Computed values

We ran DFT (LDA) on Fe2Pt [P-3m1, no. 164] and found that its net magnetic moment is 1.88 μB per atom.
When NiFe [R-3m, no. 166] is calculated with revTPSS, the net magnetic moment is 1.67 μB per atom. In the lab, NiFe (alloy, Fm-3m) shows a saturation moment per atom of 1.64 μB (magnetic induction).
We ran DFT-PBE on TiNbPb2O6 [P4/mmm, no. 123] and found that its net magnetic moment is 0.01 μB per atom.
When L12 Pt3Mn [Pm-3m, no. 221] (at 3 GPa) is calculated with DFT-r2SCAN, the net magnetic moment is 1.15 μB per atom. In experiments on Pt3Mn (Cu3Au type, Pm-3m) at ambient pressure, the saturation moment per atom is 1.03 μB (77 K).
We ran DFT-PBEsol on Hg4Cr2As3I3 [Pm] (-0.75% biaxial strain in the (100) plane) and found that its net magnetic moment is 0.66 μB per atom.
When VTaO4 [I41md, no. 109] is calculated with DFT-PBEsol, the net magnetic moment is 0.33 μB per atom.
When Co4Fe [I4/mmm, no. 139] (+1% uniaxial strain along [100]) is calculated with DFT-PBE, the net magnetic moment is 1.78 μB per atom. As measured, unstrained Fe0.2Co0.8 (alloy) has a saturation moment per atom of 1.95 μB.
We ran PBE+U on GaCu2Gd2 [Cmce, no. 64] and found that its net magnetic moment is 3.02 μB per atom.
When Mn2Rh2SbPb3 [Pm] is calculated with DFT-PBE, the net magnetic moment is 0.00 μB per atom.
When BiMn2AsO6 [Cmc21, no. 36] is calculated with PBE+U, the net magnetic moment is 0.00 μB per atom.
When Ni2PtCo2 [R3m, no. 160] is calculated with DFT-r2SCAN, the net magnetic moment is 1.10 μB per atom.
We ran mBJ on perovskite calcium manganate [Pnma, no. 62] (spins alternating (010) planes) and found that its net magnetic moment is 0.00 μB per atom.
When TaHfVSe6 [P3m1, no. 156] (+3% biaxial strain in the (0001) plane, other dimensions held) is calculated with PBE+D3(BJ), the net magnetic moment is 0.13 μB per atom.
When Fe3TeO6 [R3, no. 146] (+0.75% uniaxial strain along [0001]) is calculated with DFT-PBE, the net magnetic moment is 0.42 μB per atom.
When PdMn3Na2O6 [P-1, no. 2] is calculated with DFT-r2SCAN, the net magnetic moment is 0.91 μB per atom.
When copper cobalt tin selenide (Cu2CoSnSe4) [C2, no. 5] is calculated with TPSS, the net magnetic moment is 0.00 μB per atom.
When KS2VO7 [P1, no. 1] is calculated with PBE+U, the net magnetic moment is 0.18 μB per atom.
We ran DFT-PBEsol on MnCrB4 [Pmmm, no. 47] (on the lattice of NbMnB4) and found that its net magnetic moment is 0.25 μB per atom.
When manganese(IV) oxide (MnO2) [P42/mnm, no. 136] (on the lattice of ReO2) is calculated with DFT-PBEsol, the net magnetic moment is 0.99 μB per atom.
We ran DFT-r2SCAN on Sc2TiLa3O9 [Cmmm, no. 65] and found that its net magnetic moment is 0.06 μB per atom.
When Al4Cu3Ti7 [P4mm, no. 99] is calculated with DFT (LDA), the net magnetic moment is 0.00 μB per atom.
We ran DFT-r2SCAN on double perovskite Sr2NiTeO6 [C2/m] (on the lattice of Sr2ZnTeO6) and found that its net magnetic moment is 0.20 μB per atom.
We ran revPBE on B20 manganese silicide [P213, no. 198] and found that its net magnetic moment is 0.48 μB per atom. In the lab, it shows a saturation moment per atom of 0.2 μB (magnetization measurement).
We ran PBE+D3(BJ) on nickel thiophosphate (NiPS3) [C2/m, no. 12] (+3% biaxial strain in the (001) plane) and found that its net magnetic moment is 0.00 μB per atom.